With HSE06 hybrid DFT, we obtain for ordered Sn0.125Ge0.125Si0.75 (Pm) (remark: doubtful: the step to a band edge, which was taken from another method's bands, may not hold here) a theoretical smallest valence-to-conduction band gap at the same k-point of 0.916 eV.
Calculations on ordered Ga1.5Al0.5O3 (Cm) (+2.4% uniaxial strain along [100]) with GGA-PBEsol yield a theoretical smallest valence-to-conduction band gap at the same k-point of 2.582 eV. Measurements on Ga1.5Al0.5O3 (alloy, monoclinic beta, C2/m) find a band gap of 5.15 eV (film, XPS energy loss onset).
With PBE0@PBE, we obtain for ordered Ge0.375Si0.625 (Cmm2) (-0.8% uniaxial strain along [010]) a theoretical smallest valence-to-conduction band gap at the same k-point of 1.453 eV.
Calculations on PbCaSn2O6 (P4/mmm) with HSE06@PBE yield a theoretical smallest valence-to-conduction band gap at the same k-point of 3.901 eV.
Calculations on fluorite cadmium(II) fluoride (Fm-3m) (at 3 GPa) with GW (G₀W₀@PBE) yield a theoretical smallest valence-to-conduction band gap at the same k-point of 6.451 eV. Experiment gives CdF2 (Fm-3m) at ambient pressure a smallest direct gap of 8.4 eV.
Calculations on SiWO5 (Pm) with HSE06 hybrid DFT yield a theoretical smallest valence-to-conduction band gap at the same k-point of 4.058 eV.
With GLLB-SC, we obtain for rutile titania (P42/mnm) a theoretical smallest valence-to-conduction band gap at the same k-point of 3.816 eV. When it is measured, the smallest direct gap is 3.2 eV (rutile).
Calculations on YCrO3 (yttrium orthochromite) (Pnma) (spins alternating (110) planes) with AM05 yield a theoretical smallest valence-to-conduction band gap at the same k-point of 1.251 eV.